First-principles data

formula & symmetry & case & functional & average volume per atom [A^3/atom] & lab value \\
\hline
MgMn2NP & Cmcm & - & DFT (PBEsol) & 11.1 & - \\
hexagonal FeMn$_3$Sc$_2$ & P6$_3$/mmc & - & SOGGA & 13.2 & - \\
monoclinic Cd$_3$Cl$_3$P & Pm & - & vdW-DF3-opt2 & 28.3 & Cd3Cl3P (P-3m1): volume = 25.71 Å³/atom (diffraction) \\
rhombohedral CsNbO$_3$ & R3m & - & r2SCAN meta-GGA & 15.4 & CsNbO3 (P21/c): volume = 18.67 Å³/atom (diffraction) \\
cubic Kr & Fm$\bar{3}$m & - & HSE06+D3 & 54.6 & - \\
orthorhombic MoNiO$_4$ & Cmcm & spins parallel & DFT (PBEsol) & 12.3 & - \\
NaSc2AsO6 & R3 & - & SevenNet-0 (machine-learned potential) & 11.7 & - \\
rhombohedral Ta$_5$Ti$_2$ & R$\bar{3}$m & -1% uniaxial strain along [11-20] & EAM (force field) & 17.8 & - \\
trigonal BiLa$_3$Se$_2$ & P$\bar{3}$m1 & +1% biaxial strain in the (0001) plane & BEEF-vdW & 31.9 & - \\
trigonal ordered Hf$_{0.5}$Ti$_{2.5}$C$_2$ & P3m1 & - & HSE12s & 12.6 & - \\
tetragonal CHN & I4mm & at 2 GPa & PET-OMAD-S+D3(BJ) (machine-learned potential) & 10.4 & - \\
triclinic C$_{10}$H$_8$Br$_2$Cl$_2$N$_2$Pd & P$\bar{1}$ & at 1 GPa & r2SCAN+D3(BJ)-ATM & 12.9 & C10H8Br2Cl2N2Pd (P-1) at ambient pressure: volume = 14.00 Å³/atom (150 K, diffraction) \\